formula & symmetry & case & functional & remark & result & experiment \\
\hline
KLiZnO$_{2}$ & C2/m, no. 12 & +2.4% uniaxial strain along [001] & r²SCAN & - & strain energy 2.304 meV per atom; axial stress under uniaxial loading (tensile positive) 2.636 GPa & - \\
PbLa$_{3}$Te$_{4}$ & Cmmm, no. 65 & - & r²SCAN & - & mean density of states in a window of roughly ±0.2 eV centred on E$_{F}$ 0.732 states/eV per atom & - \\
Ga3Al2N2Sb3 & Cm & - & r2SCAN+rVV10 & - & mean density of states in a window of roughly ±0.2 eV centred on E$_{F}$ 0.105 states/eV per atom & - \\
Mn$_{2}$Ag$_{5}$Ga & P2/m, no. 10 & - & GGA-PBEsol & - & lattice parameter a 5.685 angstrom; lattice constant b 3.944 angstrom; c lattice constant 11.39 angstrom; mass per unit volume 9.347 g/cm^3; nearest-neighbor distance averaged over all atoms 2.775 angstrom; cell angle beta (conventional cell) 90.01 ° & - \\
In$_{2}$AsB$_{2}$P$_{5}$ & I$\bar{4}$m2, no. 119 & - & HISS+SOC & - & mean density of states in a window of roughly ±0.2 eV centred on E$_{F}$ 0.404 states/eV per atom & - \\
Cu2SiS3 & Cm & - & HSE & doubtful: it includes the strain energy of another functional's geometry & total energy with respect to the Cc-ordered phase 147.1 meV per atom & - \\
Ca$_{2}$LaInS$_{4}$ & Imma, no. 74 & Imma order with 62% unlike pairs & vdW-DF-C09 & doubtful: it includes the strain energy of another functional's geometry & E$_{form}$ -2.0 eV per atom & - \\
Zn$_{2}$Ga$_{3}$AlO$_{8}$ & R$\bar{3}$m, no. 166 & - & r²SCAN & - & electron effective mass 0.28 mₑ & - \\
Sc$_{2}$C & P$\bar{3}$m1, no. 164 & at 4 GPa & DFT-LDA & - & cell volume per atom 16 A^3/atom & - \\
Sr$_{2}$ZrO$_{2}$Te$_{2}$ & I4/mmm, no. 139 & - & r²SCAN & - & cell volume per atom 23 A^3/atom & - \\
La$_{2}$HfRh$_{4}$Si$_{3}$ & P$\bar{4}$m2, no. 115 & - & PET-MAD-S 1.6 (machine-learned potential) & - & Hill-averaged shear modulus G$_{H}$ 44.84 GPa; VRH Young's modulus 120.3 GPa; elastic tensor component C$_{11}$ 185.3 GPa; elastic tensor component C$_{12}$ 96.59 GPa; elastic tensor component C$_{13}$ 103.4 GPa; elastic tensor component C$_{33}$ 165.6 GPa & - \\
YRu$_{4}$Si$_{6}$ & I$\bar{4}$2m, no. 121 & - & rev-vdW-DF2 & - & mean density of states in a window of roughly ±0.4 eV centred on E$_{F}$ 0.372 states/eV per atom & - \\
AuGa$_{4}$Sb & R$\bar{3}$m, no. 166 & - & HLE17 & - & calculated band-gap energy 0.0 eV & - \\
Sr$_{2}$MgHgAs$_{4}$ & I$\bar{4}$m2, no. 119 & - & r2SCAN+rVV10 & - & mean density of states in a window of roughly ±0.2 eV centred on E$_{F}$ 0.149 states/eV per atom & - \\
Nb3TaMo4 & P4/mmm & - & HSE & - & B$_{0}$ 239 GPa & - \\
C$_{2}$N$_{4}$O$_{4}$Te$_{3}$ & C2/c, no. 15 & - & MACE-MPA-0 (machine-learned potential) & doubtful: it includes the strain energy of another functional's geometry & E$_{form}$ 0.3 eV per atom & - \\
Na2CaHfTe4 & P2/m & (010) plane strained biaxially by +2% & HSE & - & calculated smallest direct gap 0.813 eV; strain energy 4.551 meV per atom; average in-plane stress (tensile positive) 1.152 GPa & - \\
C$_{12}$H$_{4}$I$_{4}$O$_{2}$S$_{4}$ & P$\bar{1}$, no. 2 & at 8 GPa & rVV10 & - & cell volume per atom 13 A^3/atom & C12H4I4O2S4 (P-1) at ambient pressure: volume 17.76 Å³/atom (300 K, diffraction) \\
D019 Fe$_{3}$Ga & P6$_{3}$/mmc, no. 194 & - & r²SCAN & - & magnetization M 1.8 μB/atom & - \\
Y4Ir7Ge6 & Im-3m & - & r²SCAN & - & Poisson's ratio (Voigt–Reuss–Hill average) 0.245; longitudinal sound velocity v$_{l}$ (polycrystalline) 5.055 km/s; v$_{t}$ (polycrystal) 2.939 km/s; θ$_{D}$ from the mean sound velocity 376.2 K & - \\
Br2FHSr2 & P-4m2 & - & HSE & - & calculated smallest direct gap 5.236 eV; hole effective mass (harmonic mean over directions) 1.276 mₑ & - \\
Y$_{2}$Cu$_{2}$Te & P$\bar{6}$m2, no. 187 & - & GGA-PBEsol & - & mean density of states in a window of roughly ±0.2 eV centred on E$_{F}$ 0.627 states/eV per atom & - \\
Pt$_{7}$Al & Fm$\bar{3}$m, no. 225 & +2% uniaxial strain along [111] & MACE-MPA-0 (machine-learned potential) & - & cell volume per atom 15 A^3/atom & - \\
B19 VPt & Pmma, no. 51 & +1.2% uniaxial strain along [100] & MEAM (force field) & - & cell volume per atom 14 A^3/atom & unstrained VPt (P4/mmm): volume 14.08 Å³/atom (diffraction) \\
BaMn$_{2}$Ge$_{2}$ & I4/mmm, no. 139 & +1% biaxial strain in the (001) plane & GGA-PBEsol & - & mean density of states in a window of roughly ±0.2 eV centred on E$_{F}$ 0.626 states/eV per atom; spin polarisation in the vicinity of the Fermi level -47.82 %; maximum atom-resolved spin moment 2.265 Bohr magnetons; magnetocrystalline anisotropy energy (positive for an easy axis) 0.342 meV per atom; magnetocrystalline anisotropy constant K (K > 0 for an easy axis) 2.701 MJ/m³; element-resolved orbital moment for the most magnetic element 0.029 Bohr magnetons & unstrained BaMn2Ge2 (I4/mmm): ordered moment 3.66 μB (for Mn, 2 K, neutron powder diffraction) \\
beta-InSe & - & +2% biaxial strain in the (0001) plane, other dimensions held & DFT-LDA & - & calculated band-gap energy 0.0 eV & unstrained InSe (P63/mmc): band gap 1.28 eV \\
In$_{4}$AlGa$_{5}$As$_{8}$Bi$_{2}$ & C2, no. 5 & +0.75% shear strain between [010] and [100] & PET-MAD-S 1.6 (machine-learned potential) & - & strain energy 0.167 meV per atom; shear component of the stress tensor 0.283 GPa & - \\
MoO3-II & P21/m & +3% shear strain between [100] and [010] & rev-vdW-DF2 & doubtful: two programs disagree under rev-vdW-DF2 & electron effective mass 0.99 mₑ & - \\
HfTaC2 & R-3m & - & GGA-PBEsol & - & mean density of states in a window of roughly ±0.2 eV centred on E$_{F}$ 0.280 states/eV per atom; ⟨v$_{F}$⟩ 7.416 10⁵ m/s & - \\
Sc2CoGa & P4/mmm & - & r²SCAN & - & lattice parameter a 3.248 angstrom; c lattice constant 6.571 angstrom; mass per unit volume 5.235 g/cm^3; nearest-neighbor distance averaged over all atoms 2.789 angstrom & - \\
Cd$_{2}$SnGeP$_{2}$As$_{2}$ & C2, no. 5 & - & vdW-DF-C09 & - & E$_{form}$ 0.0 eV per atom & - \\
La3Cu4Ge4 & I-43m & - & HSE & - & mean density of states in a window of roughly ±0.4 eV centred on E$_{F}$ 0.396 states/eV per atom & - \\